{"formula": "FeB2 (iron diboride)", "sg": "P6/mmm, hexagonal", "experiment": "a = 3.045, c = 3.035 Å (diffraction)", "xc": "GGA-PBEsol", "density [g/cm³]": 6.080, "mean distance to the nearest neighbour [Å]": 1.901, "lattice constant a [Å]": 3.035, "lattice constant c [Å]": 2.652, "mean distance from the Fe site to its 12 nearest neighbours [Å]": 2.198}
{"formula": "ZnCuAg4", "sg": "C2/m, monoclinic", "xc": "MS-B86bl", "density of states within about 0.2 eV of the Fermi level [states/eV per atom]": 0.267}
{"formula": "CsBaN3O6", "sg": "R3, rhombohedral", "case": "same cell size and shape as CsCaN3O6", "xc": "r2SCAN+D4", "theoretical band gap [eV]": 2.4}
{"formula": "Au6Pd", "sg": "P4/mmm, tetragonal", "xc": "GGA-PBEsol", "phonon-limited resistivity at 300 K [μΩ cm]": 4}
{"formula": "HfZrZnIn", "sg": "P4mm, tetragonal", "xc": "r²SCAN", "volume [Å³ per atom]": 20}
{"formula": "MgScTa", "sg": "I4mm, tetragonal", "xc": "TM", "remark": "doubtful: it includes the strain energy of another functional's geometry", "formation energy [eV per atom]": 0.1}
{"formula": "ScTaO4", "sg": "C2/c", "case": "on the lattice of YTaO4", "xc": "GGA-PBEsol", "static dielectric constant": 57}
{"formula": "Sc2Se3 (scandium(III) selenide)", "sg": "C2/m, monoclinic", "xc": "GGA-PBEsol", "hole mass (harmonic mean over directions) [m_e]": 0.611, "shear modulus (Hill average) [GPa]": 27.48, "Young's modulus (Hill average) [GPa]": 70.99, "Poisson's ratio (Hill average)": 0.292, "longitudinal speed of sound in a polycrystal [km/s]": 4.488}
{"formula": "vacancy-ordered double perovskite cesium tellurium bromide", "sg": "Fm-3m, cubic", "experiment": "volume 35.85 Å³/atom (diffraction)", "xc": "DFT-LDA", "volume [Å³ per atom]": 33}
{"formula": "TiMo5", "sg": "Cmmm, orthorhombic", "case": "same cell size and shape as VMo5", "xc": "PET-OMat-S (machine-learned potential)", "lowest optical phonon at the zone centre (negative if imaginary) [cm⁻¹]": 187.0}
{"formula": "Mo3Co", "sg": "Pm-3n, cubic", "xc": "GGA-PBEsol", "density of states within about 0.2 eV of the Fermi level [states/eV per atom]": 1.175, "spin polarisation near the Fermi level [%]": -25.65, "shear modulus (Hill average) [GPa]": 120.6, "Young's modulus (Hill average) [GPa]": 314.8, "elastic constant C11 [GPa]": 508.1, "elastic constant C12 [GPa]": 150.3}
{"formula": "PbCdSn2Sb4", "sg": "I-4, tetragonal", "xc": "GGA-PBEsol", "remark": "without LO-TO splitting", "highest zone-center phonon [cm⁻¹]": 166}
{"formula": "ordered Cd0.2Hg0.4Zn0.4S", "sg": "R3m, rhombohedral", "xc": "HISS+SOC", "theoretical band gap [eV]": 1.9}
{"formula": "BaMg2P2", "sg": "I4/mmm, tetragonal", "xc": "r²SCAN", "lattice constant a [Å]": 4.232, "lattice constant c [Å]": 13.42, "density [g/cm³]": 3.425, "mean distance to the nearest neighbour [Å]": 2.768, "shortest distance from Mg to another atom [Å]": 2.576}
{"formula": "Sr2CaMoO6", "sg": "C2/m, monoclinic", "xc": "GGA-PBEsol", "static dielectric constant": 34}
{"formula": "CoNiAg4", "sg": "P4/mmm, tetragonal", "case": "same cell size and shape as CoNiCu4", "xc": "BLYP", "theoretical band gap [eV]": 0.0}
{"formula": "CaTiNi2", "sg": "P4/mmm, tetragonal", "xc": "GGA-PBEsol", "density of states within about 0.2 eV of the Fermi level [states/eV per atom]": 0.705, "mean Fermi velocity [10⁵ m/s]": 3.225, "shear modulus (Hill average) [GPa]": 40.57, "Young's modulus (Hill average) [GPa]": 106.2, "elastic constant C11 [GPa]": 142.9, "elastic constant C12 [GPa]": 77.84}
{"formula": "β-molybdenum digermanide", "sg": "I4/mmm, tetragonal", "xc": "SCAN", "formation energy [eV per atom]": -0.2}
{"formula": "LiInTe2 (lithium indium telluride)", "sg": "P-3m1, trigonal", "xc": "r²SCAN", "lowest optical phonon at the zone centre (negative if imaginary) [cm⁻¹]": 81.95}
{"formula": "SrZrO3 (strontium zirconate)", "sg": "R-3c, rhombohedral", "experiment": "SrZrO3 (Pnma): volume 13.79 Å³/atom (diffraction)", "xc": "HSE", "volume [Å³ per atom]": 14}
{"formula": "Ruddlesden-Popper barium orthostannate", "xc": "GGA-PBEsol", "theoretical smallest direct gap [eV]": 3.158}
{"formula": "MgAgPdZn", "sg": "F-43m, cubic", "xc": "r²SCAN", "density [g/cm³]": 8.102, "mean distance to the nearest neighbour [Å]": 2.725, "lattice constant a [Å]": 6.293, "mean distance from the Ag site to its 8 nearest neighbours [Å]": 2.725}
{"formula": "Rb3YBr6", "sg": "R-3, rhombohedral", "xc": "SevenNet-0 (machine-learned potential)", "volume [Å³ per atom]": 42}
{"formula": "tetragonal zircon bismuth vanadate", "sg": "I4_1/amd, tetragonal", "experiment": "volume 14.63 Å³/atom (diffraction)", "xc": "AM05", "volume [Å³ per atom]": 15}
{"formula": "ordered In0.75Ga0.25As", "sg": "P-4m2, tetragonal", "experiment": "In0.75Ga0.25As (alloy, F-43m): band gap 0.57 eV (12 K, band-to-band photoluminescence peak)", "xc": "r²SCAN", "theoretical band gap [eV]": 0.2}
{"formula": "MgPbZnSe3", "sg": "P3m1", "xc": "GGA-PBEsol", "theoretical smallest direct gap [eV]": 1.326}
{"formula": "MgZn5SSe5", "sg": "Pm, monoclinic", "xc": "MACE-MPA-0+D3(BJ) (machine-learned potential)", "remark": "without LO-TO splitting", "highest zone-center phonon [cm⁻¹]": 336}
{"formula": "ordered AgGaS0.5Se1.5", "sg": "C2, monoclinic", "case": "(001) plane strained biaxially by -0.8%", "xc": "SevenNet-0 (machine-learned potential)", "volume [Å³ per atom]": 25}
{"formula": "Pb3CdS2Se2", "sg": "R3m, rhombohedral", "case": "-3% [11-20] uniaxial strain", "xc": "r2SCANh+SOC", "theoretical smallest direct gap [eV]": 1.138, "energy relative to the unstrained cell [meV/atom]": 2.498, "uniaxial stress, positive in tension [GPa]": -1.226}
{"formula": "Fe3Al", "sg": "Fm-3m", "case": "-1% biaxial strain in the (001) plane", "xc": "GGA-PBEsol", "remark": "without LO-TO splitting", "highest zone-center phonon [cm⁻¹]": 373}
{"formula": "TiTa2CN2", "sg": "P3m1, trigonal", "xc": "optB86b-vdW", "theoretical band gap [eV]": 0.0}
{"formula": "Cd2HgSe3", "sg": "Cc, monoclinic", "case": "(001) plane strained biaxially by +1.5%, remaining dimensions unchanged", "xc": "r²SCAN", "remark": "without LO-TO splitting", "highest zone-center phonon [cm⁻¹]": 177}